Simulation summary

- C₄H₆N₁₄Ni (space group P-1, No. 2): r²SCAN+rVV10 cell volume per atom 10 A^3/atom; vs experiment: volume = 10.23 Å³/atom (293 K, diffraction)